Calculated properties

Compound	Space group	Case	Functional	Result	measured
rock-salt SnAs	Fm-3m	+1% uniaxial strain along [001]	PBEsol	density of states within about 0.2 eV of the Fermi level 0.313 states/eV per atom; mean Fermi velocity 14.98 10⁵ m/s; Drude plasma energy (mean over directions) 8.866 eV; Drude plasma energy (in the basal plane) 8.892 eV; Drude plasma energy (along c) 8.812 eV; resistivity times mean free path, ρλ (mean over directions) 9.277 10⁻¹⁶ Ω m²	-
YSe	Fm-3m	on the lattice of YS	PBEsol	density of states within about 0.2 eV of the Fermi level 0.417 states/eV per atom; mean Fermi velocity 9.723 10⁵ m/s; Drude plasma energy (mean over directions) 7.218 eV; resistivity times mean free path, ρλ (mean over directions) 9.534 10⁻¹⁶ Ω m²	-
face-centered tetragonal indium metal	-	under 0.5 GPa pressure	r²SCAN	density of states within about 0.2 eV of the Fermi level 0.417 states/eV per atom; mean Fermi velocity 15.89 10⁵ m/s; Drude plasma energy (mean over directions) 10.96 eV; Drude plasma energy (in the basal plane) 11.16 eV; Drude plasma energy (along c) 10.53 eV; resistivity times mean free path, ρλ (mean over directions) 6.993 10⁻¹⁶ Ω m²	In (I4/mmm) at ambient pressure: plasma energy = 10.9 eV (unrestricted Drude plus two-Lorentz fit)
RuPtAgGa	F-43m	-	r²SCAN	density of states within about 0.2 eV of the Fermi level 0.855 states/eV per atom; mean Fermi velocity 3.775 10⁵ m/s; shear modulus (Hill average) 47.54 GPa; Young's modulus (Hill average) 132.1 GPa; elastic constant C11 234.9 GPa; elastic constant C12 180.4 GPa	-